Calculated properties

La3YI2O12Cl2 (space group P1) by r²SCAN -> average volume per atom 15.9 Å^3/atom
hexagonal Ca1 Ni2 Zn3 (space group P6/mmm) by r²SCAN -> average volume per atom 15.4 Å^3/atom
monoclinic Ca1 Hg1 O4 Pb1 (space group P2/m) by r²SCAN -> average volume per atom 14.0 Å^3/atom
hexagonal Ca1 Li1 Si1 (space group P-6m2) by r²SCAN+rVV10 -> average volume per atom 20.8 Å^3/atom
CaOs2Si2 (space group I4/mmm) by r²SCAN -> average volume per atom 17.0 Å^3/atom
trigonal N1 O1 P1 (space group P32) by r²SCAN -> average volume per atom 11.2 Å^3/atom
NaLaCdO3 (space group Imm2) by r²SCAN -> average volume per atom 14.6 Å^3/atom
cubic Be1 Cl6 Cs2 Mn1 (space group Fm-3m) by r²SCAN+rVV10 -> average volume per atom 23.7 Å^3/atom
alpha-ZnCl2 by r²SCAN -> average volume per atom 25.8 Å^3/atom; vs lab value: ZnCl2 (P21/c): volume = 25.10 Å³/atom (diffraction)
hexagonal Ga2 Y1 (space group P6/mmm) by r²SCAN -> average volume per atom 20.8 Å^3/atom; vs lab value: volume = 21.10 Å³/atom (diffraction)
triclinic Ba3 I8 Tl2 (space group P1) by r²SCAN+rVV10 -> average volume per atom 43.1 Å^3/atom
monoclinic Ag1 K3 O8 W2 (space group C2/c) by r²SCAN -> average volume per atom 17.2 Å^3/atom
WS3 (space group P21/m) by r²SCAN+rVV10 -> average volume per atom 19.7 Å^3/atom
monoclinic Ge3 Li4 P10 Zn7 (space group C2) by r²SCAN+rVV10 -> average volume per atom 17.5 Å^3/atom
cubic Sb2 Sr1 (space group Fd-3m) by GGA-PBEsol -> average volume per atom 30.7 Å^3/atom
tetragonal As1 S1 Sc1 (space group P4/nmm) by r²SCAN -> average volume per atom 18.2 Å^3/atom